According to GW (G₀W₀@PBE), orthorhombic germanium monosulfide (Pnma, no. 62) ((100)-plane biaxial strain: +3.6%, cell clamped out of plane) has a calculated minimum direct energy gap of 1.972 eV. Experiment gives unstrained GeS (Pnma) a smallest direct gap of 1.59 eV (single crystal, 295 K, photoreflectance). According to r²SCAN, ordered In0.5Al0.5As0.5Sb0.5 (R3m, no. 160) (uniaxial strain ∥ [0001]: -1%) has an E_strain of 0.870 meV per atom and an axial stress under uniaxial loading (tensile positive) of -0.982 GPa. At the rev-vdW-DF2 level, PtS2Se2W (P3m1, no. 156) shows a formation enthalpy of -0.4 eV/atom. According to optB86b-vdW, cubic aluminum nitride (F-43m, no. 216) has a Hill-averaged Poisson ratio of 0.246, a Vickers hardness HV from an empirical formula of 18.36 GPa, a longitudinal sound velocity vl (polycrystalline) of 10.59 km s⁻¹, a transverse acoustic velocity vT in polycrystalline form of 6.145 km s⁻¹ and a Debye temperature from elastic wave velocities of 925.1 K. In experiments on AlN (P63mc), the Knoop hardness is 1200 kgf/mm² (ceramic, 100 g load). In experiments on AlN (hexagonal, P63mc), the Poisson's ratio is 0.25 (ceramic). In experiments on AlN (wurtzite, P63mc), the longitudinal speed of sound is 10.127 km/s, the transverse speed of sound is 6333 m/s and the Debye temperature is 950 K (0 K, calorimetric). At the PET-MAD-S 1.6 (machine-learned potential) level, CaZn2 (Imma, no. 74) shows a cell volume per atom of 21 A^3/atom. According to GGA-PBEsol, ordered Mg0.5Zn0.5Te (P-4m2, no. 115) ((001)-plane biaxial strain: +3%, cell clamped out of plane) has a lowest zone-centre optic mode frequency (negative when imaginary) of 57.63 cm^-1. At the MACE-MPA-0 (machine-learned potential) level, ordered In0.4Al0.6P0.4As0.6 (R3m, no. 160) shows a bulk modulus K of 72 GPa. At the HSE06@PBE level, ordered Cd0.5Zn0.5Te (P-4m2, no. 115) shows a calculated E_gap of 1.7 eV. According to GGA-PBEsol, GeSi3O8 (P3) (-1.5% biaxial strain in the (0001) plane) has a directionally averaged hole effective mass (harmonic mean) of 1.787 mₑ. At the GGA-PBE level, Ba2TiTaO6 (P4/mmm) (-3% biaxial strain in the (110) plane) shows a calculated E_gap of 0.0 eV. At the rev-vdW-DF2 level, C3GeSi3Sn (P3m1, no. 156) shows a formation enthalpy of 0.0 eV/atom. At the GGA-PBEsol level, zinc-blende CdTe (F-43m) (+1.2% uniaxial strain along [001]) (remark: without LO-TO splitting) shows a maximum zone-center phonon frequency (no LO-TO splitting) of 143 cm^-1. In experiments on unstrained CdTe (F-43m), the highest zone-centre phonon is 141 cm⁻¹ (Raman scattering). According to GGA-PBEsol, marcasite-type ruthenium diantimonide (Pnnm, no. 58) (-1.5% biaxial strain parallel to (100)) (remark: without LO-TO splitting) has a maximum zone-center phonon frequency (no LO-TO splitting) of 256 cm^-1. At the GGA-PBEsol level, C2SiZr (P63mc, no. 186) shows a calculated E_gap of 0.8 eV. At the GGA-PBE level, BaLiP (P-6m2, no. 187) shows a cell volume per atom of 25 A^3/atom. According to GFN1-xTB (tight binding), ordered Sn0.5Ge0.25Si0.25 (Cm, no. 8) (uniaxial strain ∥ [100]: +1.6%) has a cell volume per atom of 28 A^3/atom. At the GGA-PBE level, TiCo2Al (P4/mmm) (+1% biaxial strain in the (110) plane) shows a magnetic moment of 0.2 μ_B/atom. Experiment gives unstrained TiCo2Al (L2_1, Fm-3m) a saturation moment per atom of 0.175 μB. At the RPBE level, FeRu (P4/mmm, no. 123) (remark: doubtful; without LO-TO splitting) shows a maximum zone-center phonon frequency (no LO-TO splitting) of 149 cm^-1. At the PBE+rVV10L level, Ta4CN (P31m) (remark: doubtful: it includes the strain energy of another functional's geometry) shows a formation enthalpy of -0.8 eV/atom. At the r²SCAN level, ordered Sn0.2Ge0.8Se0.2Te0.8 (Cm, no. 8) (+1% biaxial strain parallel to (010)) shows a lattice constant a of 7.871 angstrom, a cell parameter along the b axis of 4.181 angstrom, a unit-cell parameter c of 17.46 angstrom, a density ρ of 5.807 g/cm³, an average nearest-neighbor distance of 2.776 angstrom and a shortest center-to-vertex distance in the Te coordination polyhedron of 2.808 angstrom. According to GGA-PBEsol, Hf3N6TaTi2 (C2/m, no. 12) (-4.5% biaxial strain parallel to (001)) has an electronic density of states near the Fermi level (within about 0.4 eV) of 0.360 states/eV per atom, an E_strain of 90.44 meV per atom and a mean in-plane normal stress in the tension-positive convention of -31.95 GPa. At the PW91 level, Ag3Pt (Pm-3m, no. 221) shows an electronic density of states near the Fermi level (within about 0.2 eV) of 0.326 states/eV per atom and a mean carrier speed at the Fermi energy of 8.687 10⁵ m/s. At the r²SCAN level, CoMgO4Pb2 (P4/mmm, no. 123) (remark: doubtful: it includes the strain energy of another functional's geometry) shows a formation enthalpy of -1.2 eV/atom. At the GGA-PBEsol level, Hf2O6Zr (P-3m1, no. 164) (2.5 GPa) shows a lattice constant a of 3.560 angstrom, a unit-cell parameter c of 8.721 angstrom, a density ρ of 9.441 g/cm³, an average nearest-neighbor distance of 2.176 angstrom, a shortest center-to-vertex distance in the Zr coordination polyhedron of 2.183 angstrom and a maximum distance from Zr to its first-shell neighbors of 2.191 angstrom.